Calculated properties

Q: What does LDA give for BaHfV2O8 (P-3m1) (+1% (10-10) biaxial strain)?
A: The calculated band gap is 3.03 eV.

Task: estimate the r2SCAN result for D03 Fe3Ga (Fm-3m) (+2.25% shear strain between [001] and [110]).
Answer: net magnetic moment 1.92 μB per atom

Task: estimate the r2SCAN result for MgHfSiO5 (Cc) (under an applied pressure of 12 GPa).
Answer: lowest optical phonon at the zone centre (negative if imaginary) 25.25 cm⁻¹, mean electronic relative permittivity 3.254 and long-wavelength refractive index (mean over directions) 1.804

Q: What does LDA give for Li2Nb2Se3Te (P3m1)?
A: The mean electron effective mass is 0.48 electron masses.

Q: What does SG4 give for ZnCdHg3STe4 (Cm)?
A: The energy of mixing from Cd2Hg3STe4 and Zn2Hg3STe4 in the Cm structure is 2.355 meV/atom.

Q: What does LDA give for NaAlSe2 (C2/c) (-1.6% (001) biaxial strain) (remark: doubtful: it relaxed to a cell whose proportions differ from the given one's by over 8%)?
A: The volume is 22.5 Å³ per atom.

Task: estimate the HSE06 result for La4Pt4SbP3 (Imm2).
Answer: calculated band gap 0.00 eV

Q: What does r2SCAN+D3(BJ) give for monoclinic NO2 (under an applied pressure of 6 GPa)?
A: The lattice constant a is 5.475 Å, the lattice constant c is 5.975 Å and the density is 2.532 g/cm³.
In the lab, NO2 (solid, Im-3) at ambient pressure shows a density of 1.979 g/cm³ (78 K). In the lab, NO2 (P21/c) shows a = 5.917, b = 4.758 Å (diffraction, on the paper's own axes).

Task: estimate the rSCAN result for ZrTa2N (P4/nmm).
Answer: density of states within about 0.2 eV of the Fermi level 0.619 states/eV per atom

Task: estimate the BEEF-vdW result for CdI2-type SiS2 (P-3m1) (-0.5% [11-20] uniaxial strain).
Answer: volume 19.6 Å³ per atom
Experiment gives unstrained SiS2 (I-42d) a volume of 21.34 Å³/atom (diffraction).

Q: What does SevenNet-l3i5 (machine-learned potential) give for Bi2O2S (C2/c)?
A: The volume is 19.2 Å³ per atom.

Task: estimate the r2SCAN result for hR24-WB3 (R-3m).
Answer: formation energy -0.31 eV per atom